Calculated properties

Task: estimate the GGA-PBEsol result for MoCrSi4 (space group C2/m).
Answer: DOS within ~0.4 eV of EF 0.158 states/eV per atom

Task: estimate the HSEsol result for the (100) surface of PdPtS2 (space group P2/m) (21.4 Å film) (remark: doubtful: the step to a band edge, which was taken from another method's bands, may not hold here).
Answer: electron affinity χ 5.24 eV

Experiment gives the (110) surface of GaP (F-43m) an ionisation energy of 6.01 eV ((110) face).
Task: estimate the rSCAN result for the (110) zinc-blende GaP surface (film thickness 5.8 Å).
Answer: ionization energy 5.74 eV

Experimentally, Cu (fcc, Fm-3m) has a mean surface energy of 1.7 J/m².
Q: What does PBE+D4 give for the (0001) 4H-Cu surface (film thickness 6.3 Å) (remark: doubtful: it includes the strain energy of another functional's geometry)?
A: The specific surface energy is 1.96 J/m2.

Q: What does GGA-PBEsol give for the (001) body-centered cubic Nb surface (film thickness 4.9 Å)?
A: The DOS within ~0.2 eV of EF is 0.925 states/eV per atom.

Q: What does SevenNet-l3i5 (machine-learned potential) give for Al3GaN4 (space group P-43m)?
A: The AlN–GaN mixing energy (F-43m endmembers as reference) is -0.891 meV/atom.

Task: estimate the r²SCAN result for Bi substituting for Ge in WGe2 (space group I4/mmm) (1 in 18).
Answer: energy of substitution 2.72 eV

Task: estimate the GGA-PBEsol result for Ru2CuAl (space group Pmn21).
Answer: DOS within ~0.4 eV of EF 0.947 states/eV per atom